Computed values

Within HSEsol, BaMg₅As₄ (space group #119) is found to have a formation enthalpy of -0.9 eV atom⁻¹.
Within r2SCAN+rVV10, lithium zirconium chloride (space group #148) is found to have a density of 2.63 g cm⁻³, a signed distance to the hull of all other phases (positive above) of -23 meV per atom and an atomization energy per atom of 4.07 eV atom⁻¹. In experiments on Li2ZrCl6 (phase not stated), the density is 2.5 g/cm³ (298 K).
YZr₂B₅H (space group #166) was studied in DFT (r2SCAN), where its formation enthalpy equals -0.9 eV atom⁻¹.
Cu₂OCl₂ (space group #141) was studied in DFT-PBE, where its maximum atomic magnetic moment μ_max equals 0.44 Bohr magnetons, its saturation magnetization equals 0.00 T, its magnitude of the spin polarization at the Fermi level equals 0.0 % and its E(lowest non-FM order) − E(FM) equals -33 meV per magnetic atom. When Cu2OCl2 (Fddd) is measured, the ordered moment is 0.66 μB (single crystal, for Cu, single-crystal neutron diffraction).
Ba3SnCl2 (space group Cmcm) was studied in a learned potential, on a structure that the potential relaxed and DFT didn't, where its equilibrium volume V_0 from ML force field relaxation only (no DFT relaxation) equals 36.95 A^3/atom, its formation energy from a machine-learning potential on its own relaxed structure without DFT relaxation equals -1.793 eV atom⁻¹ and its MLIP energy above competing phases (MLIP-relaxed structure, no DFT relaxation) equals 65 meV per atom.
TiMoBr₂Cl₄ (space group #12) was studied in PBEsol+DMFT at 600 K, paramagnetic, where its largest unscreened (instantaneous) local moment along one axis within DMFT equals 3.03 Bohr magnetons, its max. long-lived local moment m_z (DMFT, PM phase) equals 2.8 Bohr magnetons and its E_g (DMFT, paramagnetic) equals 0.9 eV.
NaScI₄ (space group #63) was studied in r2SCAN+rVV10, where its net spin moment equals 0.0 Bohr magnetons per atom.
Within r2SCAN+rVV10 fit to orders, CaCrSiO₄ (space group #22) (transition: Néel) is found to have a Weiss temperature θ from a fit to spin-configuration energies of -1039 K.
Fe5Ir3 (space group Im-3m) was studied in DFT-PBE, where its net spin moment equals 0.0 Bohr magnetons per atom.
Within r2SCAN+rVV10, Fe2Al3S7 (space group P1) is found to have a calculated E_gap of 0.3 eV.
Na3SbS4 (space group I-42m) was studied in DFT (r2SCAN), where its volume equals 29 A^3/atom. Experiment gives Na3SbS4 (P-421c) a volume of 23.39 Å³/atom (diffraction).
Within r2SCAN+U, Fe₂Mo₂O₉ (space group #71) is found to have a maximum atomic magnetic moment μ_max of 3.70 Bohr magnetons, a saturation magnetization of 0.00 T and an E(lowest non-FM order) − E(FM) of -174 meV per magnetic atom.